HgIn4S8Zn [No. 216] was studied in revPBE, where its conduction-band effective mass equals 0.08 m_e. The (110) facet of FeMnNi2 [No. 47] (4.0 Å thick film) was studied in MEAM (force field) (remark: not the ground state), where its surface energy per unit area equals 1.86 J m-2. Within DFT (PBE), CoFe [P21/m] is found to have a cell volume per atom of 11.5 A^3/atom. As measured, CoFe (Pm-3m) has a volume of 11.66 Å³/atom (diffraction). MnNaP [No. 129] was studied in DFT (LDA), where its D(E) averaged from about 0.2 eV below to about 0.2 eV above E_F equals 0.593 states/eV per atom, its electron spin polarization in an energy window around E_F equals -36.83 % and its maximum local spin moment equals 1.376 μB. When it is measured, the ordered moment is 3.65 μB (PbFCl type, for Mn, extrapolated to 0 K). A neutral Rb vacancy in rock-salt RbH [Fm-3m] (32-atom cell) was studied in DFT (PBE), where its total spin moment per cell equals 0.963 μB and its maximum local spin moment equals 0.037 μB. ordered ZnSe0.25Te0.75 [No. 38] was studied in PBEsol+D3(BJ), where its computed largest eigenvalue gap in the neighborhood of the Fermi level equals 0.641 eV and its computed ε(lowest unoccupied) − ε(highest occupied) equals 0.641 eV. Within DFT (r2SCAN), ZrGeSi4O12 [C222] is found to have an E_f of -2.84 eV/atom. Within DFT (r2SCAN), CrCsF4 [No. 189] is found to have a maximum local spin moment of 2.334 μB. Within DFT (LDA), carbon replacing nitrogen (next to 4 Nb and 2 Ta) in ordered Ta0.5Nb0.5N [No. 25] (25% C-doped) is found to have a D(E) averaged from about 0.4 eV below to about 0.4 eV above E_F of 0.329 states/eV per atom. A (001) film of Cd (thickness ≈ 11 Å) was studied in SCAN, where its D(E) averaged from about 0.2 eV below to about 0.2 eV above E_F equals 0.422 states/eV per atom. Within MACE-MPA-0 (machine-learned potential), a neutral germanium vacancy defect in GeMg2O6Sn [No. 146] (40-atom cell, chemical potentials of the pure elements) is found to have a defect formation enthalpy ΔH_f of 10.63 eV. Within DFT (LDA), cubic O3SrTi [No. 221] is found to have a cell volume per atom of 11.5 A^3/atom. Experimentally, O3SrTi (Pm-3m) has a volume of 11.91 Å³/atom (diffraction).